Computed values

rhombohedral NbTaLi2O6 (R-3), (0001) plane strained biaxially by -1% | PBEsol | volume: 10.4 Å³/atom
monoclinic ZnSCl (P21/m) | PBE+D3(BJ) | volume: 18.9 Å³/atom
rock-salt germanium carbide | GFN1-xTB (tight binding) | volume: 10.6 Å³/atom
rhombohedral indium monosulfide (InS) (R3m) | PBE+D3(BJ) | volume: 26.2 Å³/atom; vs experiment: InS (Pnnm): volume 23.29 Å³/atom (diffraction)